Calculations on GeSiCSn (space group Cm) (at 10 GPa) with AM05 yield a mean atomic volume of 16.1 Å3/atom.
With PBEsol, we obtain for orthorhombic HfNb2O8W (space group Pmmm, no. 47) a mean atomic volume of 11.7 Å3/atom.
Calculations on orthorhombic Ag5Bi2Cu (space group Pmm2, no. 25) with PBE yield a mean atomic volume of 20.5 Å3/atom.
Calculations on monoclinic LaO7ScSi2 (space group C2, no. 5) with PBEsol yield a mean atomic volume of 12.7 Å3/atom.
Calculations on tetragonal BiNaO2 (space group P4mm, no. 99) with PBEsol yield a mean atomic volume of 15.3 Å3/atom. In the lab, BiNaO2 (C2/c) shows a volume of 15.60 Å³/atom (diffraction).
Calculations on rhombohedral MoS8W3 (space group R3m, no. 160) ((0001)-plane biaxial strain: -2.25%) with SevenNet-l3i5+D3(BJ) (machine-learned potential) yield a mean atomic volume of 16.7 Å3/atom.
Calculations on rhombohedral BaClHfN (space group R3m, no. 160) with PBEsol yield a mean atomic volume of 19.2 Å3/atom.
Calculations on hcp Pd (space group P63/mmc, no. 194) ((10-10)-plane biaxial strain: -2%) with PET-OMAD-S (machine-learned potential) yield a mean atomic volume of 14.4 Å3/atom. Measurements on unstrained Pd (Fm-3m) find a volume of 14.75 Å³/atom (diffraction).